First-principles data

WC gives orthorhombic Cu2PbTe3 (Imm2, orthorhombic) (at a pressure of 2 GPa) an average volume per atom of 28.8 Å³/atom. MACE-MPA-0 (machine-learned potential) gives monoclinic ordered Sn0.5Si3.5C (Cm, monoclinic) (under biaxial strain of +0.8% in the (001) plane) an average volume per atom of 17.4 Å³/atom. DFT (r2SCAN) gives hexagonal close-packed Al (uniaxial [0001] strain of +0.8%) (remark: doubtful: the k-mesh, or the interpolation on it, may be too coarse) an average volume per atom of 16.1 Å³/atom. Measurements on unstrained Al (Fm-3m) find a volume of 16.41 Å³/atom (diffraction). OFR2 gives trigonal Zr6Ge2N (P-31m, trigonal) an average volume per atom of 20.1 Å³/atom. DFT (r2SCAN) predicts that monoclinic Mo4Ru6CoNi (Cm, monoclinic) (uniaxial [001] strain of -1.5%) has an average volume per atom of 13.7 Å³/atom. DFT-PBEsol predicts that tetragonal Sr2HfSnSe6 (P4mm, tetragonal) has an average volume per atom of 28.6 Å³/atom. r²SCAN+SOC predicts that monoclinic Sc3Au2Zn2In2 (Cm, monoclinic) has an average volume per atom of 19.3 Å³/atom. MACE-MPA-0 (machine-learned potential) predicts that rhombohedral ordered MgS0.25Te0.75 (R3m, rhombohedral) has an average volume per atom of 31.4 Å³/atom.